First-principles data

When Fe5Ga in P4/mmm (on the lattice of Fe5Si) is calculated with r2SCAN+SOC, the net spin moment is 2.1 μB/atom.
We ran r2SCAN meta-GGA on CaMnWO6 in P312 and found that its net spin moment is 0.3 μB/atom.
When MnCr2SiSe6 in R3 (+2% biaxial strain in the (0001) plane, other dimensions held) is calculated with DFT-LDA, the net spin moment is 1.1 μB/atom.
We ran HSE06 hybrid DFT on B2 CoFe in Pm-3m (+4.5% biaxial strain in the (110) plane, other dimensions held) and found that its net spin moment is 2.5 μB/atom. Measurements on unstrained CoFe (Pm-3m) find a saturation moment per atom of 2.4 μB (nearly complete atomic order).
When CsDyO2 in R-3m (on the lattice of RbDyO2) is calculated with DFT (PBEsol), the net spin moment is 1.2 μB/atom.
When Ba2LaRuO6 in R-3 is calculated with MGGAC, the net spin moment is 0.3 μB/atom.
We ran r2SCAN meta-GGA on MgCoPI in Pmm2 and found that its net spin moment is 0.6 μB/atom.
We ran rVV10 on ErSBr in Pmmn and found that its net spin moment is 1.0 μB/atom.
We ran DFT (PBEsol) on Fe3Sn2Ge in P6/mmm (spins parallel) (remark: doubtful) and found that its net spin moment is 0.8 μB/atom.
When Fe7InCN in P4_2/mmc is calculated with HSE06 hybrid DFT, the net spin moment is 1.9 μB/atom.
When TaMoCo4Al2 in P4/mmm is calculated with DFT-LDA, the net spin moment is 0.4 μB/atom.
We ran rSCAN on L10 CoPt in P4/mmm (+3.38% shear strain between [100] and [001]) and found that its net spin moment is 1.3 μB/atom. In experiments on unstrained CoPt (P4/mmm), the net moment is 1.2 μB/atom.
We ran DFT (PBEsol) on Ni2SbPO8 in Imm2 and found that its net spin moment is 0.2 μB/atom.
When FeRh2In in Fm-3m is calculated with DFT-LDA, the net spin moment is 1.1 μB/atom.
When NiAg2Mn2O6 in R3 (at 4 GPa) is calculated with AM05, the net spin moment is 0.2 μB/atom.
We ran r2SCAN meta-GGA on TiVF6 in I4/mmm and found that its net spin moment is 0.0 μB/atom.
We ran HSE06 hybrid DFT on Sr2CoN2O8 in C2/m and found that its net spin moment is 0.2 μB/atom.
We ran r2SCAN meta-GGA on GdSH in P-6m2 and found that its net spin moment is 2.3 μB/atom.
When diiron silicide (Fe2Si) in P-3m1 (-1.6% uniaxial strain along [0001]) is calculated with r2SCAN meta-GGA (remark: doubtful), the net spin moment is 0.7 μB/atom.
When KNi2IO6 in R3 is calculated with vdW-DF2 (remark: not the ground state), the net spin moment is 0.4 μB/atom.
When NbCo6Ti5 in Cmmm is calculated with r2SCAN+rVV10, the net spin moment is 0.5 μB/atom.
When VAg8 in I4/mmm (spins alternating (110) planes) is calculated with r2SCAN meta-GGA, the net spin moment is 0.0 μB/atom.
When TaCoPd6 in P-6m2 is calculated with DFT (PBEsol), the net spin moment is 0.3 μB/atom.
When gamma-manganese(II) sulfide in P6_3mc (spins up-up-down-down) is calculated with DFT (PBEsol), the net spin moment is 0.0 μB/atom.
We ran mBEEF on TiAlO3 in R-3 and found that its net spin moment is 0.2 μB/atom.
When UPt2In in I4/mmm is calculated with HISS, the net spin moment is 0.0 μB/atom.
When Mn6BGe2 in P-62m (+1.5% uniaxial strain along [11-20], other dimensions held) is calculated with DFT (PBEsol), the net spin moment is 0.8 μB/atom.
When UAu2 in P6/mmm is calculated with DFT-LDA (remark: not the ground state), the net spin moment is 0.7 μB/atom.
When MoPd3 in Pm-3m is calculated with DFT (PBEsol), the net spin moment is 0.0 μB/atom.
We ran rVV10 on C14H24N2NiO15P4 in C2/c and found that its net spin moment is 0.0 μB/atom.
When Nb3NiO8 in Cm is calculated with DFT (PBEsol), the net spin moment is 0.2 μB/atom.
We ran HSE06 hybrid DFT on Ti2Mn2Ir2GaAl in P-4m2 and found that its net spin moment is 0.2 μB/atom.